r2SCAN+rVV10 predicts that thortveitite-type In2Ge2O7 (C2/m) has a volume of 12.9 Å3/atom. Measurements on In2Ge2O7 (C2/m) find a volume of 12.73 Å³/atom (300 K, diffraction).

r2SCAN meta-GGA predicts that GaPt<sub>3</sub> (I4/mcm) has a volume of 15.0 Å3/atom. In the lab, GaPt3 (P4/mbm) shows a volume of 14.76 Å³/atom (diffraction).

r2SCAN+rVV10 predicts that KBrF<sub>4</sub> (I4/mcm) has a volume of 17.0 Å3/atom. In experiments on it, the volume is 17.61 Å³/atom (diffraction).

GGA-PBEsol predicts that RhLiN (P-6m2) has a volume of 11.7 Å3/atom.

r2SCAN meta-GGA gives MoNbSr<sub>2</sub>O<sub>6</sub> (Fm-3m) a volume of 13.1 Å3/atom.

r2SCAN meta-GGA predicts that FeWP (Pnma) has a volume of 11.9 Å3/atom.

r2SCAN meta-GGA gives HfCuAl2 (P4/mmm) a volume of 15.8 Å3/atom.

r2SCAN meta-GGA predicts that Li2CdS2 (P-3m1) has a volume of 17.3 Å3/atom.

r2SCAN+rVV10 predicts that (NH4)3Si4H8Cl3 (P2) has a volume of 11.0 Å3/atom.

r2SCAN+rVV10 gives GaTeI (P3m1) a volume of 34.8 Å3/atom.

r2SCAN+rVV10 gives HfOBr (P4/nmm) (without spin polarization) a volume of 18.0 Å3/atom.

r2SCAN meta-GGA predicts that LiN2 (P63/mmc) has a volume of 9.4 Å3/atom.

r2SCAN meta-GGA gives AuAlS2 (I-42d) a volume of 20.8 Å3/atom.

GGA-PBEsol gives Tc<sub>2</sub>CaP<sub>2</sub> (I4/mmm) a volume of 16.1 Å3/atom.

r2SCAN+D4 gives HgAsO3 (P-31m) a volume of 15.6 Å3/atom.

r2SCAN+rVV10 predicts that LiNa<sub>6</sub>P<sub>5</sub>O<sub>16</sub> (Cc) has a volume of 13.3 Å3/atom.

r2SCAN+rVV10 predicts that Hg<sub>3</sub>BO<sub>3</sub>Cl (R3m) has a volume of 19.9 Å3/atom.

r2SCAN+rVV10 predicts that SnO (P2<sub>1</sub>/c) has a volume of 19.2 Å3/atom. When SnO (P4/nmm) is measured, the volume is 17.46 Å³/atom (diffraction).

r2SCAN+rVV10 gives In<sub>3</sub>SbSe<sub>2</sub> (P3m1) a volume of 31.2 Å3/atom.

r2SCAN+rVV10 gives SnGaAgSe<sub>4</sub> (I-4) a volume of 26.7 Å3/atom.

r2SCAN+rVV10 predicts that Y<sub>2</sub>SiCl<sub>2</sub> (P6<sub>3</sub>mc) has a volume of 26.1 Å3/atom.

HSE06 hybrid DFT predicts that NbInPb<sub>2</sub>O<sub>6</sub> (Amm2) has a volume of 14.6 Å3/atom.

rev-vdW-DF2 predicts that GeOF<sub>2</sub> (C2/c) has a volume of 10.8 Å3/atom.

r2SCAN meta-GGA predicts that KBO2 (Pnma) has a volume of 14.3 Å3/atom. In experiments on KBO2 (R-3c), the volume is 14.37 Å³/atom (diffraction).

r2SCAN+rVV10 predicts that PdCs<sub>2</sub>S<sub>2</sub> (Immm) has a volume of 28.5 Å3/atom.

r2SCAN+rVV10 predicts that Hg<sub>2</sub>Zn<sub>2</sub>S<sub>3</sub>O<sub>12</sub> (Cc) has a volume of 13.1 Å3/atom.

r2SCAN meta-GGA predicts that ZrV2H3 (R-3m) has a volume of 9.5 Å3/atom.

r2SCAN meta-GGA gives Cu2As3P (P-1) a volume of 18.6 Å3/atom.

r2SCAN meta-GGA predicts that Nb<sub>3</sub>Zr (P4/nmm) has a volume of 19.3 Å3/atom.

r2SCAN+rVV10 predicts that Be<sub>2</sub>CaBN<sub>3</sub> (Amm2) has a volume of 11.5 Å3/atom.

r2SCAN+rVV10 predicts that CdSb<sub>2</sub>Te<sub>4</sub> (R-3m) has a volume of 31.4 Å3/atom.

r2SCAN meta-GGA predicts that ThK<sub>2</sub>C<sub>6</sub>Sb<sub>2</sub> (P-3m1) has a volume of 20.8 Å3/atom.